Ba2NiTiO5 (Pmmm) was studied in hybrid DFT (HSE06), where its computed least direct gap equals 2.67 eV.
ThSe2Cl2 (C2/m, no. 12) was studied in hybrid DFT (HSE06), where its computed least direct gap equals 2.02 eV.
K2B2P2O7 (P-3m1, no. 164) was studied in r2SCAN+rVV10, where its computed least direct gap equals 4.81 eV.
In2(CH3)4(B12H12) (P-1, no. 2) was studied in hybrid DFT (HSE06), where its computed least direct gap equals 5.80 eV.
SnKSbAs2 (R3m, no. 160) was studied in hybrid DFT (HSE06), where its computed least direct gap equals 0.46 eV and its density equals 4.93 g/cm³.
Within hybrid DFT (HSE06), HgNa2O2 (I4/mmm, no. 139) is found to have a computed least direct gap of 3.03 eV.
Within DFT (r2SCAN), RbHgGeF7 (Cmcm) is found to have a computed least direct gap of 4.48 eV and a computed band gap with spin-orbit coupling of 4.45 eV.
Within DFT (r2SCAN), chalcostibite CuSbS2 (Pnma, no. 62) is found to have a computed least direct gap of 0.99 eV. In experiments on CuSbS2 (Pnma), the smallest direct gap is 1.6 eV (300 K, optical absorption).
YCsO2 (P6_3/mmc, no. 194) was studied in hybrid DFT (HSE06), where its computed least direct gap equals 4.52 eV.
Within hybrid DFT (HSE06), TiGeO3 (R-3, no. 148) is found to have a computed least direct gap of 2.41 eV.
Within hybrid DFT (HSE06), K3Na3NO2Br5 (Cm, no. 8) is found to have a computed least direct gap of 4.71 eV.
Within hybrid DFT (HSE06), layered perovskite Ta2LaRbO7 is found to have a computed least direct gap of 4.06 eV.
BiOBr (Pnma, no. 62) was studied in HSE06+D3, where its computed least direct gap equals 3.86 eV and its density equals 8.05 g/cm³. When BiOBr (P4/nmm) is measured, the smallest direct gap is 3.0 eV (293 K, optical absorption) and the density is 8.08 g/cm³ (288 K).
Within HSE06+D3, 1T-SnSe2 (P-3m1, no. 164) is found to have a computed least direct gap of 1.84 eV, a density of 6.21 g/cm³ and an energy above competing phases of -64 meV/atom. As measured, SnSe2 (P-3m1) has a smallest direct gap of 1.62 eV (CdI2 type, single crystal, 300 K, forbidden direct transitions, optical absorption edge) and a density of 6.01 g/cm³ (trigonal).
InSe (C2/m) was studied in hybrid DFT (HSE06), where its computed least direct gap equals 1.39 eV. Experimentally, InSe (rhombohedral, R3m) has a smallest direct gap of 1.35 eV.
Within hybrid DFT (HSE06), tetragonal Rb2TeI6 (P4/mnc, no. 128) is found to have a computed least direct gap of 2.32 eV and a computed band gap with spin-orbit coupling of 1.76 eV. When it is measured, the optical gap is 1.43 eV (optical).
Within hybrid DFT (HSE06), (NO2)AgF4 (P-1) is found to have a computed least direct gap of 3.72 eV.
TlMgSb (P4/nmm, no. 129) was studied in hybrid DFT (HSE06), where its computed least direct gap equals 1.23 eV.
Within DFT (r2SCAN), NaMgH3 (R-3c) is found to have a computed least direct gap of 4.41 eV.
Within hybrid DFT (HSE06), SrBr2F (I4/mmm, no. 139) is found to have a computed least direct gap of 3.11 eV.
Within hybrid DFT (HSE06), Cu3K3P2 (R-3m, no. 166) is found to have a computed least direct gap of 2.07 eV and a density of 3.22 g/cm³.
Within DFT (r2SCAN), NaBC4O8 (P4/nbm, no. 125) is found to have a computed least direct gap of 3.71 eV.
Be2P2S6 (C2/m) was studied in hybrid DFT (HSE06), where its computed least direct gap equals 3.08 eV.
BeSrSiO4 (I-4, no. 82) was studied in hybrid DFT (HSE06), where its computed least direct gap equals 6.95 eV.
Within hybrid DFT (HSE06), RhPS (P2_13, no. 198) is found to have a computed least direct gap of 2.51 eV, a density of 6.18 g/cm³ and an energy above competing phases of 16 meV/atom. Experimentally, RhPS (pyrite type) has a density of 6.14 g/cm³ (298 K, X-ray density).
Al2Sr3As4 (C2/c, no. 15) was studied in hybrid DFT (HSE06), where its computed least direct gap equals 1.78 eV.
Bi2CsClF6 (P-3m1, no. 164) was studied in hybrid DFT (HSE06), where its computed least direct gap equals 5.87 eV.
Within DFT (r2SCAN), GaCsH3 (R-3m, no. 166) is found to have a computed least direct gap of 3.89 eV.
MnNiCuTmO6 (R3, no. 146) was studied in DFT (r2SCAN) (remark: 4f levels left out), where its computed least direct gap equals 0.20 eV.
Hg2Ge2O5 (C2, no. 5) was studied in hybrid DFT (HSE06), where its computed least direct gap equals 4.29 eV, its density equals 6.04 g/cm³ and its energy above competing phases equals 17 meV/atom.
Within HSE06+D3, InBiTeSe2 (P3m1, no. 156) is found to have a computed least direct gap of 1.07 eV, a density of 7.39 g/cm³ and an energy above competing phases of 13 meV/atom.
Within hybrid DFT (HSE06), Na5LuW4O16 (I41/a) is found to have a computed least direct gap of 6.10 eV.